Calculated properties

Compound & Symmetry & System & Theory & Mean atomic volume [A^3/atom] & experiment \\
\hline
ordered Mg0.5Cd0.5GeAs2 & P1 & - & r2SCAN meta-GGA & 24.9 & - \\
AlAsNa & C2/m & - & DFT (PBEsol) & 21.9 & - \\
C16H6S6 & C2/c & at 1 GPa & PET-MAD-S 1.6+D3(BJ) (machine-learned potential) & 11.8 & C16H6S6 (C2/c) at ambient pressure: volume 12.73 Å³/atom (160 K, diffraction) \\
Ca2Ni11PdTa2 & I4/mmm & - & SevenNet-0 (machine-learned potential) & 13.6 & - \\
ordered CsLaTe0.5Se1.5 & P3m1 & - & SevenNet-0+D3(BJ) (machine-learned potential) & 36.9 & - \\
K2CdTiO4 & I-4 & - & DFT (PBEsol) & 17.3 & - \\
ordered PbS0.4Se0.4Te0.2 & C2/m & [010] axis strained uniaxially by -2.25% & r2SCAN meta-GGA & 28.9 & - \\
N3ScTi2 & P-3m1 & - & PET-OMAD-S (machine-learned potential) & 9.8 & - \\
Ba3HfMn2O9 & P-3m1 & - & DFT (PBEsol) & 12.3 & - \\
Fe3MnNi7Pt & Pmmm & - & r2SCAN meta-GGA & 11.7 & - \\
Nb8Pt & Fmmm & - & SCAN+rVV10 & 17.2 & - \\
Cu2Pt3 & R-3m & at 10 GPa & PET-OMAD-S (machine-learned potential) & 13.2 & - \\
O6PbSn2Sr & I-42m & (100) plane strained biaxially by -1.5% & HSE06 hybrid DFT & 13.1 & - \\
SnS & P21/m & - & DFT-LDA & 22.3 & SnS (Pnma): volume 24.54 Å³/atom (diffraction) \\
RbMgInTe2 & Cmme & - & DFT (PBEsol) & 39.4 & - \\
O9PbSn4 & C2 & - & DFT (PBEsol) & 15.6 & - \\